First-principles data

compound, space group, system, lab value, theory, remark, calculated band gap [eV]
CuHfInPt, No. 216, -, -, WC, -, 0.00
Fe2Ti3Zn, No. 123, at 5 GPa, -, HSEsol, -, 0.00
AsIn4N3, No. 156, "-3.6% strain along [0001], no Poisson relaxation", -, HSE06, -, 0.00
Hf2Se5SnTe, No. 8, -, -, HSE06+D3(BJ), -, 0.39
Y4Hf3ZrPb4, C2/m, -, -, HSE06, -, 0.00
HfSnTiZr, No. 99, -, -, LDA, -, 0.00
MgAl5, P1, -, -, MS-B86bl, -, 0.00
InSb2ScTe6, No. 160, keeping the ScBiSb2Te6 lattice, -, r2SCAN+rVV10, -, 0.00
Se2Zr, No. 166, -, "Se2Zr (1T, P-3m1): band gap = 1.2 eV", DSH, -, 0.98
InRu3Y4, No. 123, keeping the Sc4Ru3In lattice, -, r2SCAN+rVV10, -, 0.00
Al4As2PSb, No. 82, keeping the Ga4PAs2Sb lattice, -, r2SCAN+rVV10, -, 1.32
InAl2P2Sb, P3m1, on the lattice of GaAl2P2Sb, -, WC, -, 0.00
wolframite-type MgMoO4, -, -, "MgMoO4 (C2/m): optical gap = 4.97 eV (the energy at which the edge's Urbach tails converge, from 100 to 500 K, by optical absorption, on a single crystal)", vdW-DF3-opt2, -, 2.49
AlCV2, No. 160, -, "AlCV2 (MAX phase): band gap = 0 eV (metallic, no gap)", BEEF-vdW, -, 0.00
Ba3O9Sc2Zr, No. 164, -, -, HSEsol+SOC, -, 0.00
CsI2RbS6, No. 6, -, -, PBE0, -, 2.76
NaSrP, P-62m, on the lattice of NaBaP, -, GW (G₀W₀@PBEsol), -, 1.64
LaPd2Pt2Ag, Imm2, -, -, PBEsol+U+SOC, -, 0.00
InP, -, +3.6% [001]/[110] shear strain, unstrained InP (F-43m): band gap = 1.35 eV (300 K), HSEsol, -, 1.31
Cl2HgTl2, No. 139, -, -, PBE0-1/3, -, 4.13
HKS, No. 1, -, -, rev-vdW-DF2, -, 1.31
Ba5La, P4/mmm, -, -, HISS, doubtful: it relaxed to a cell whose proportions differ from the given one's by over 8%, 0.00
Ru, No. 166, -, "Ru (phase not stated): band gap = 0 eV (a metal, no gap)", PBEsol+DMFT, -, 0.00
In2Ga2Sb3As, P3m1, +3% biaxial strain in the (0001) plane, -, LDA, -, 0.00